DFT results

formula & space group & measured & method & remark & highest Γ-point phonon frequency [cm^-1] \\
\hline
BS & R-3, #148 & BS (rhombohedral, gamma-GaS type, R-3m): highest zone-centre phonon = 1047 cm⁻¹ (powder, 300 K, Raman spectroscopy) & DFT (r2SCAN) & without LO-TO splitting & 1012 \\
Cu2BF7 & P-1, #2 & - & r²SCAN+U+rVV10 & without LO-TO splitting & 1178 \\
antifluorite Li2O & - & highest zone-centre phonon = 520 cm⁻¹ (antifluorite, powder, Raman spectroscopy) & DFT (r2SCAN) & without LO-TO splitting & 541 \\
Tl2Hg4AlCl9 & P1 & - & HSEsol & without LO-TO splitting & 507 \\
WUO6 & P1, #1 & - & r²SCAN+U & without LO-TO splitting & 994 \\
SrMgBeAl2N4 & P2/m & - & hybrid DFT (HSE06) & without LO-TO splitting & 877 \\
Au4AgI3Br2 & C2221, #20 & - & HSEsol & without LO-TO splitting & 232 \\
Na3Ag2AuS3 & Fddd & - & r²SCANh & without LO-TO splitting & 358 \\
ScGd3O6 & P21/c, #14 & - & DFT (r2SCAN) & without LO-TO splitting & 640 \\
Al4Na2O7 & P-1, #2 & - & DFT (r2SCAN) & without LO-TO splitting & 992 \\
LiSbSe2 & Fd-3m & - & DFT (r2SCAN) & without LO-TO splitting & 239 \\
Ga4Au3NaS8 & P2, #3 & - & r²SCANh & without LO-TO splitting & 395 \\
CaAl4O7 & C2/c & - & DFT (r2SCAN) & without LO-TO splitting & 945 \\
AlGa3N4 & Cm, #8 & - & DFT (r2SCAN) & without LO-TO splitting & 712 \\
IrSc6O12 & R-3, #148 & - & DFT (r2SCAN) & without LO-TO splitting & 757 \\
Nb3TiHf2O9N3 & P21, #4 & - & hybrid DFT (HSE06) & without LO-TO splitting & 862 \\